Computed values

Task: estimate the G0W0 from r2SCAN, plus r2SCAN's shift by spin-orbit coupling result for Tl3PS4 (space group Pnma) (on the r2SCAN+rVV10 structure).
Answer: calculated band gap E_g 2.93 eV
In experiments on Tl3PS4 (Pnma), the band gap is 2.0 eV (from S K emission and absorption edges, error 0.2 eV, X-ray emission and absorption).

Task: estimate the r2SCAN+rVV10 result for orthorhombic Sr2Si5N8 (space group Pmn2_1).
Answer: energy of cohesion 5.88 eV per atom

Q: What does r2SCAN give for palmierite-type barium orthovanadate (remark: the highest polar mode's)?
A: The TO phonon wavenumber at the Brillouin zone centre is 872 cm⁻¹.

Task: estimate the HSE06+D3 result for hexagonal LuMnO3 (lutetium manganite) (space group P6_3cm).
Answer: net magnetic moment μ 0.27 μ_B/atom

Q: What does PBE give for cubic Ca3Fe2Si3O12 (space group Ia-3d)?
A: The formation energy is -2.54 eV per atom.
In experiments on Ca3Fe2Si3O12 (Ia-3d), the formation enthalpy is -5775 kJ/mol (andradite, 298 K).

Q: What does BEEF-vdW give for monoclinic LaVI5O16 (space group P2_1/c)?
A: The formation energy is -0.96 eV per atom.

Task: estimate the r2SCAN+U result for orthorhombic NiSO4 (nickel(II) sulfate) (space group Cmcm).
Answer: calculated band gap E_g 3.74 eV

Task: estimate the an optimally tuned hybrid with spin-orbit coupling result for monoclinic RbBa2P5O15 (space group Pc) (on the r2SCAN structure).
Answer: calculated minimum direct band gap 9.35 eV

Q: What does r2SCAN with independent particles and HSE06's gap, where absorption reaches 1 per μm give for monoclinic CuHg(SeO3)2 (space group P2_1/c) (on the r2SCAN structure)?
A: The calculated optical gap is 3.92 eV.

Task: estimate the r2SCAN result for L12 YbIn3.
Answer: atomic volume 24.4 A^3/atom
Experimentally, YbIn3 (Pm-3m) has a volume of 24.60 Å³/atom (diffraction).

Task: estimate the PET-MAD, harmonic, on a structure that the potential relaxed and DFT didn't result for wolframite-type zinc tungstate (remark: without LO-TO splitting).
Answer: maximum zone-center phonon frequency (no LO-TO splitting) 870 cm⁻¹
Experiment gives it a highest zone-centre phonon of 906.9 cm⁻¹ (Raman scattering).

Task: estimate the RPBE result for tetragonal Zr2Ga (space group I4/mcm).
Answer: a-axis lattice constant 6.769 angstrom and unit-cell parameter c 5.490 angstrom
In the lab, it shows a = 6.712, c = 5.443 Å (CuAl2 type).

Q: What does B3LYP give for gahnite (zinc aluminate)?
A: The atomic volume is 9.6 A^3/atom.
Experiment gives it a volume of 9.44 Å³/atom (diffraction).

Task: estimate the optB88-vdW result for hcp dysprosium.
Answer: speed of sound for longitudinal waves 2.94 km s⁻¹, transverse speed of sound 1.68 km s⁻¹ and Debye temperature 178 K
Experiment gives Dy (P63/mmc) a longitudinal speed of sound of 2960 m/s (hcp, 293 K), a transverse speed of sound of 1720 m/s and a Debye temperature of 158 K (298 K, calorimetric).

Q: What does optB88-vdW give for Al (space group Fm-3m)?
A: The bulk modulus K is 70 GPa.
When Al (Fm-3m) is measured, the bulk modulus is 75.2 GPa (isothermal).

Q: What does B3LYP give for perovskite potassium cobalt trifluoride (space group Pm-3m)?
A: The calculated minimum direct band gap is 4.85 eV.